First-principles data

At the rSCAN level, NbTi₂Mo (Fm-3m) shows a V/N of 16.4 Å³/atom.
According to PBEsol, Sc₃Cu₂Al (P4/mmm) has a V/N of 17.3 Å³/atom.
At the HSE06 level, La₅Nb₂O₁₂ (C2/m) shows a V/N of 15.5 Å³/atom.
According to rVV10, AgAuBr₂Cl₂ (P-1) (-4.5% isotropic strain within the (001) plane) has a V/N of 25.3 Å³/atom.
At the MACE-MPA-0 (machine-learned potential) level, alpha-Ti (uniaxial strain ∥ [1-100]: -2.4%) shows a V/N of 17.2 Å³/atom. When unstrained Ti (P63/mmc) is measured, the volume is 17.64 Å³/atom (diffraction).
At the rev-vdW-DF2 level, Pt₂SnPdSe₈ (P-1) shows a V/N of 22.2 Å³/atom.
According to LDA, Ga₄AlSb₅ (Imm2) has a V/N of 28.0 Å³/atom.
According to PBEsol, ZnAu₂Sn (Fm-3m) has a V/N of 18.5 Å³/atom.
At the r2SCAN+SOC level, V₆Mo₃ZnW₂ (Immm) shows a V/N of 14.2 Å³/atom.
At the r²SCAN level, BaLa₂S₄ (Fd-3m) shows a V/N of 33.8 Å³/atom.
At the r²SCAN level, Ge4O2SBr2 (C2/m) shows a V/N of 21.6 Å³/atom.
At the HSE06 level, WC-type RuB (+3.6% isotropic strain within the (11-20) plane) shows a V/N of 10.4 Å³/atom.